Computed values

Calculations on MoAl8 (I4/mmm) with SevenNet-0 (machine-learned potential) (remark: doubtful: it relaxed to a cell whose proportions differ from the given one's by over 8%) yield a lowest zone-center optical phonon frequency (negative if imaginary) of 82.23 cm⁻¹. Calculations on Rh6IrPt (P4/mmm) with SevenNet-l3i5 (machine-learned potential) yield a formation enthalpy of -0.03 eV per atom. With r2SCAN+D3(BJ), we obtain for S (Cmcm) a median energy of optical excitations of 3.420 eV. Experiment gives Pt3Sn (Pm-3m) a volume of 16.00 Å³/atom (diffraction). With PBEsol, we obtain for Cu3Au-type Pt3Sn a cell volume per atom of 16.1 Å³/atom. Calculations on Co5Al4 (I4/mmm) (-1.5% biaxial strain in the (001) plane) with MACE-MPA-0 (machine-learned potential) yield a strain-induced change in total energy of 3.603 meV atom⁻¹ and a ⟨σ∥⟩ (tension positive) of -3.221 GPa. Calculations on LaSiBi2 (P4/mmm) with PBEsol (remark: doubtful) yield a density of states N(E) averaged over approximately EF ± 0.2 eV of 0.648 states/eV per atom and a mean Fermi speed of 6.495 10⁵ m/s. Calculations on Ca2LaAg2In7 (R-3m) with SevenNet-0 (machine-learned potential) (remark: without LO-TO splitting) yield an ω_max(Γ) of 162 cm⁻¹. Calculations on Ta6CrMo5 (Immm) (+3% biaxial strain in the (010) plane) with HSE06 yield a cell volume per atom of 16.8 Å³/atom. With PET-OMat-S (machine-learned potential), we obtain for Zr3Pt2Si4 (C2/m) (+0.75% isotropic strain within the (010) plane) a cell volume per atom of 17.0 Å³/atom. With HISS, we obtain for BaGa2Se2Te2 (Cccm) a cell volume per atom of 32.7 Å³/atom. Calculations on C2H4N4 (P21/c) (under 1 GPa) with HSE06+D3(BJ) yield a calculated electronic band gap of 6.31 eV. With PET-OMAD-S (machine-learned potential), we obtain for Ge3Sn3Se4Te2 (C2/m) a cell volume per atom of 25.6 Å³/atom.